{"compound": "Y2C (yttrium hypocarbide)", "space_group": "R-3m", "system": "external pressure of 3 GPa", "observed": "Y2C (R-3m) at ambient pressure: volume 22.71 Å³/atom (diffraction)", "method": "PET-OMAD-S (machine-learned potential)", "volume [A^3/atom]": 21.0}
{"compound": "rocksalt lanthanum monoselenide", "space_group": "Fm-3m", "observed": "volume 27.82 Å³/atom (diffraction)", "method": "r2SCAN meta-GGA", "volume [A^3/atom]": 28.5}
{"compound": "bcc molybdenum", "observed": "volume 15.58 Å³/atom (diffraction)", "method": "PBE+SOC", "volume [A^3/atom]": 15.8}
{"compound": "B4As3N", "space_group": "P-43m", "method": "DFT-LDA", "volume [A^3/atom]": 11.2}
{"compound": "cubic cadmium(II) selenide", "space_group": "F-43m", "observed": "CdSe (P63mc): volume 28.05 Å³/atom (diffraction)", "method": "GGA-PBEsol", "volume [A^3/atom]": 28.1}
{"compound": "trigonal trimagnesium diantimonide", "system": "(0001)-plane biaxial strain: -1.5%", "observed": "unstrained Mg3Sb2 (P-3m1): volume 26.18 Å³/atom (diffraction)", "method": "GGA-PBEsol", "volume [A^3/atom]": 25.3}
{"compound": "cubic strontium dichloride", "observed": "volume 28.30 Å³/atom (diffraction)", "method": "PBE+D3(BJ)", "volume [A^3/atom]": 28.0}
{"compound": "MgGeN2 (magnesium germanium nitride)", "space_group": "R3m", "system": "(0001)-plane biaxial strain: +0.75%", "method": "PET-MAD-S 1.6 (machine-learned potential)", "volume [A^3/atom]": 12.1}